According to PBEsol, Ba<sub>4</sub>Pb<sub>2</sub>BiAsSb<sub>2</sub> (Pm, no. 6) (lattice fixed to that of Ba<sub>4</sub>Hg<sub>2</sub>BiAsSb<sub>2</sub>) has a softest optical mode frequency at q = 0 (negative if unstable) of 20.47 1/cm. At the MS2 level, ZrPdSi<sub>2</sub> (R-3m, no. 166) shows a formation energy per atom of -0.55 eV atom⁻¹. At the LDA level, GaAlN<sub>2</sub> (P3m1, no. 156) shows a volume of 10.9 A^3/atom. At the r2SCAN level, CoB2 (P63/mmc) (on the lattice of RuB2) shows a softest optical mode frequency at q = 0 (negative if unstable) of 161.6 1/cm. According to EAM (force field), TiPd7 (Fm-3m) (+1.5% biaxial strain in the (001) plane) has a volume of 15.3 A^3/atom. At the r2SCAN level, Zn<sub>2</sub>Cd<sub>2</sub>SSe<sub>2</sub>Te (Cm, no. 8) shows an enthalpy of mixing ΔH<sub>mix</sub> from the Cm end members Zn<sub>4</sub>SSe<sub>2</sub>Te and Cd<sub>4</sub>SSe<sub>2</sub>Te of 16.76 meV atom⁻¹. According to r²SCAN+D3(BJ), PtTiTe<sub>3</sub>S (P3m1, no. 156) has a volume of 24.9 A^3/atom. According to N12, Cs<sub>2</sub>KNaOI<sub>2</sub> (Immm, no. 71) (+1.2% isotropic strain within the (001) plane) has a computed lowest direct bandgap of 1.579 eV. According to MACE-MPA-0 (machine-learned potential), SrMgZrPt<sub>2</sub> (I-4m2, no. 119) has a softest optical mode frequency at q = 0 (negative if unstable) of 79.03 1/cm. At the BEEF-vdW level, nitrogen (P6<sub>3</sub>/mmc, no. 194) (uniaxial strain ∥ [11-20]: +3%) shows a softest optical mode frequency at q = 0 (negative if unstable) of -50.95 1/cm. At the r²SCAN+D3(BJ) level, hexagonal mercuric oxide (+4.5% biaxial strain in (11-20), no Poisson relaxation) shows a softest optical mode frequency at q = 0 (negative if unstable) of 30.38 1/cm. According to r2SCAN, Ni4Mn3Cu (Fmm2) (remark: doubtful: the cell and its end members may not have kept one structure) has an enthalpy of mixing ΔH<sub>mix</sub> from the Pmmn end members NiCu and NiMn of -316.0 meV atom⁻¹. At the PBEsol+DMFT level, TiCuGa<sub>2</sub> (P4/mmm, no. 123) shows a highest long-lived on-site d-electron moment in the paramagnetic (PM) phase of 0.148 μ_B, a maximum short-time (τ = 0) d-shell moment of 1.655 μ_B and a quasiparticle mass enhancement factor m*/m<sub>b</sub> of 1.144. According to HSE06, SrPtSi2 (R-3m) has an electronic density of states near the Fermi level (within about 0.2 eV) of 0.249 states/eV per atom and an average Fermi velocity of 8.360 10⁵ m/s. Experiment gives unstrained Fe3Ge (Pm-3m) an ordered moment of 2.2 μB (for Fe, by magnetisation measurements). At the WC level, Fe<sub>3</sub>Ge (Fm-3m, no. 225) (+1% isotropic strain within the (110) plane) shows an electronic density of states near the Fermi level (within about 0.2 eV) of 0.874 states/eV per atom, an average Fermi velocity of 2.953 10⁵ m/s, a spin polarization near the Fermi level of -19.00 % and a largest local spin magnetic moment μ<sub>spin</sub> of 2.561 μ_B. At the HSE06 level, Sc<sub>2</sub>CuGa<sub>3</sub> (P3m1, no. 156) shows an elastic modulus C<sub>33</sub> of 153.2 GPa, an elastic modulus C<sub>44</sub> of 79.39 GPa, a VRH Poisson's ratio of 0.192, a polycrystalline longitudinal elastic wave velocity v<sub>l</sub> of 5.670 km s⁻¹, a transverse acoustic velocity v<sub>T</sub> in polycrystalline form of 3.501 km s⁻¹ and a Debye temperature derived from elastic moduli of 443.6 K. In the lab, SrTa2O6 (orthorhombic, Pnma) shows a band gap of 4.4 eV. According to r²SCAN-L, strontium metatantalate (C2/m, no. 12) has a computed band gap E<sub>g</sub> of 4.27 eV. According to r2SCAN, IrSnTe (P21/c) (-4.5% biaxial strain in the (001) plane) (remark: without LO-TO splitting) has a maximum zone-center phonon frequency (no LO-TO splitting) of 247 1/cm. According to LDA, CaMg2Cd3 (P4/mmm) (remark: doubtful: it includes the strain energy of another functional's geometry) has a formation energy per atom of -0.22 eV atom⁻¹. According to LDA, Sc<sub>3</sub>Rb<sub>2</sub>CuO<sub>6</sub> (C2/m, no. 12) has an average electron effective mass of 0.54 m_e. According to AM05, LiAlSiSe<sub>4</sub> (I-4, no. 82) has an average electron effective mass of 0.77 m_e. At the PBEsol level, BeZnSn<sub>2</sub>As<sub>4</sub> (I-4, no. 82) shows an orientationally averaged effective hole mass (harmonic average) of 0.079 m_e, a Voigt–Reuss–Hill shear modulus of 37.34 GPa, a Young's modulus E in the Hill approximation of 93.79 GPa, an elastic modulus C<sub>11</sub> of 97.01 GPa and an elastic modulus C<sub>12</sub> of 48.15 GPa. According to PET-MAD-S 1.6 (machine-learned potential), Y2PtCuAl4 (Amm2) has a volume of 18.6 A^3/atom. At the HSE06 level, Ti2PtCuAl2 (P-6m2) shows a formation energy per atom of -0.66 eV atom⁻¹. According to PET-OMAD-S (machine-learned potential), Ta<sub>2</sub>GeSi<sub>3</sub> (P4/nmm, no. 129) has a formation energy per atom of -0.42 eV atom⁻¹. At the revM06 level, MgTiN<sub>2</sub> (R-3m, no. 166) (+1% isotropic strain within the (0001) plane) shows a computed band gap E<sub>g</sub> of 3.10 eV. According to WC, scandium tantalate (Cmmm, no. 65) (remark: doubtful) has an average electron effective mass of 0.87 m_e. At the r2SCAN level, YZrSn<sub>4</sub> (F-43m, no. 216) shows a softest optical mode frequency at q = 0 (negative if unstable) of -65.30 1/cm. At the PBEsol level, Mg<sub>3</sub>Sc<sub>2</sub>Rh (P4/mmm, no. 123) (remark: doubtful) shows an electronic density of states near the Fermi level (within about 0.2 eV) of 0.538 states/eV per atom. According to HSE06, ZnPbTe<sub>2</sub> (P-4m2, no. 115) has a volume of 37.4 A^3/atom. Experimentally, WSi2 (hexagonal, P6222) has a band gap of 0.4 eV (film, resistivity vs temperature). According to B3PW91, hexagonal tungsten disilicide (+2% isotropic strain within the (10-10) plane) has a computed band gap E<sub>g</sub> of 0.81 eV. At the r2SCAN level, KMg<sub>4</sub>As<sub>3</sub> (R-3m, no. 166) shows a volume of 25.1 A^3/atom.